DFT results

As measured, Ce (Fm-3m) has a volume of 34.37 Å³/atom (diffraction). When cerium (#229) is calculated with DFT (LDA), the average volume per atom is 23.1 Å3/atom.